orthorhombic Nb-Au compound Nb4Au (Fmmm); MS-PBEl; density of states within about 0.2 eV of the Fermi level 0.880 states/eV per atom
chalcopyrite AgTlSe2 (I-42d); GGA-PBEsol; lowest optical phonon at the zone centre (negative if imaginary) 26.99 cm⁻¹; mean lattice thermal conductivity at 300 K 1.650 W/(m K); lattice thermal conductivity across the c axis at 300 K 1.650 W/(m K); lattice thermal conductivity along the c axis at 300 K 1.650 W/(m K); mean lattice thermal conductivity at 300 K with a single isotope of each element 1.656 W/(m K)
SrCaSi4 (P-3m1); PET-OMat-S (machine-learned potential); formation energy -0.36 eV/atom
rock-salt sodium chloride; AM05; volume 23.1 Å³/atom [measured: volume 22.43 Å³/atom (diffraction)]